Simulation summary

When the (100) surface of WP2 (C2/m) (11.1 Å film) is calculated with RPBE, the E_vac − EF is 4.55 eV.
We ran DFT (LDA) on the (100) surface of Ti3CN2 (C2/m) (9.0 Å film) and found that its E_vac − EF is 3.91 eV.
In experiments on the (110) surface of NiAl (Pm-3m), the work function is 4.81 eV (CsCl structure (B2), (110) face, photoemission low-energy cutoff). When the (110) surface of B2 NiAl (Pm-3m) (6.1 Å film) is calculated with optB86b-vdW, the E_vac − EF is 4.86 eV.
When a (110) film of YAuPb (about 10 Å thick, with Hg for the outermost Au) is calculated with optB86b-vdW, the E_vac − EF is 4.42 eV.
We ran WC on the hexagonal ZrS (101̄0) surface (P6₃/mmc) (film thickness 11.6 Å) and found that its E_vac − EF is 3.71 eV.
When the rhombohedral NbSiC₂ (112̄0) surface (R3m) (film thickness 9.6 Å) is calculated with DFT (PBE), the E_vac − EF is 3.93 eV.
We ran revPBE on the (001) surface plane of clinocervantite (SbO₂) (film thickness 9.1 Å) and found that its E_vac − EF is 4.97 eV.
When the cubic NiCoSi (110) surface (F4̄3m) (film thickness 3.8 Å) is calculated with DFT (PBE), the E_vac − EF is 4.48 eV.
We ran DFT (PBE) on the (010) surface of TaNbAl6 (C2/m) (3.9 Å film) and found that its E_vac − EF is 4.18 eV.
When the (111) surface plane of awaruite (Ni₃Fe) (film thickness 4.0 Å) is calculated with DFT (PBEsol), the E_vac − EF is 5.13 eV.
When the hexagonal PdFe (101̄0) surface (P6₃/mmc) (film thickness 4.6 Å) is calculated with DFT (PBEsol), the E_vac − EF is 4.88 eV.
When the (010) surface of TiVSi4 (P2/c) (16.9 Å film) is calculated with DFT (r2SCAN), the E_vac − EF is 3.82 eV.
When the orthorhombic MoW₂ (010) surface (Fmmm) (film thickness 4.5 Å) is calculated with DFT (PBE), the E_vac − EF is 4.49 eV.
We ran optB86b-vdW on the tetragonal Co₂CaGe₂ (101) surface (I4/mmm) (film thickness 3.7 Å) and found that its E_vac − EF is 4.81 eV.
When the orthorhombic TiGeSi (110) surface (F222) (film thickness 8.4 Å) is calculated with DFT (PBEsol), the E_vac − EF is 4.07 eV.
When the marcasite-type FeSe₂ (100) surface (Pnnm) (film thickness 16.5 Å) is calculated with WC, the E_vac − EF is 4.59 eV.
When NbSe2 (P63/mmc) is measured, the work function is 5.9 eV. When a sheet of NbSe2 (P63/mmc) (1 layer) is calculated with RPBE, the E_vac − EF is 5.43 eV.
In experiments on the (110) surface of Al (Fm-3m), the work function is 4.28 eV (fcc, (110) face). When the Al (110) surface (film thickness 9.9 Å) is calculated with DFT (r2SCAN), the E_vac − EF is 4.01 eV.
When a two-dimensional crystal of tetragonal FeS (2-layer-thick film) is calculated with rVV10 (remark: doubtful), the E_vac − EF is 4.96 eV.
In the lab, Ag (Fm-3m) shows a work function of 4.52 eV. When the 4H-Ag (0001) surface (film thickness 11.7 Å) is calculated with PBE+D3(BJ), the E_vac − EF is 4.49 eV.
We ran DFT (PBEsol) on the tetragonal Ni₃Fe₂Ru (110) surface (P4/mmm) (film thickness 5.3 Å) and found that its E_vac − EF is 4.79 eV.
We ran WC on the orthorhombic LaSb₂ (110) surface (Cmce) (film thickness 4.4 Å) and found that its E_vac − EF is 4.13 eV.
When the (001) surface of MoGe2 (Pnma) (12.8 Å film) is calculated with DFT (PBEsol), the E_vac − EF is 4.02 eV.
We ran DFT (PBE) on the trigonal Rh₂Ir (112̄0) surface (P3̄m1) (film thickness 5.4 Å) and found that its E_vac − EF is 4.85 eV.
When the monoclinic Pb₂Na₃ (110) surface (C2/m) (film thickness 10.1 Å) is calculated with DFT (LDA), the E_vac − EF is 2.52 eV.
When the orthorhombic SnTi₃ (001) surface (film thickness 9.5 Å) is calculated with DFT (PBE), the E_vac − EF is 4.25 eV.
We ran DFT (r2SCAN) on the Va_{Nb}⁰ defect in a sheet of WNbS₃Se (36-atom supercell) (remark: doubtful) and found that its E_vac − EF is 6.01 eV.
When the (10-10) surface of MoAl5 (P6322) (12.7 Å film) is calculated with DFT (PBEsol), the E_vac − EF is 4.09 eV.
We ran DFT (PBEsol) on the (10-10) surface of Mo3CrN4 (P-3m1) (12.2 Å film) (remark: doubtful) and found that its E_vac − EF is 4.86 eV.
We ran DFT (PBE) on a film, in (112̄0) orientation, of AgAu (approximately 7 Å thick, with Zn on the outermost Ag sites) and found that its E_vac − EF is 4.39 eV.
We ran rev-vdW-DF2 on a two-dimensional crystal of rhombohedral PbSi₄C₄Sn (R3m) (2-layer-thick film) (remark: doubtful) and found that its E_vac − EF is 4.84 eV.
When a film, in (110) orientation, of AlTa (approx. thickness: 12 Å, orientation: {100} (parent cubic basis), substitution: Co for outermost Al) is calculated with DFT (PBEsol), the E_vac − EF is 4.17 eV.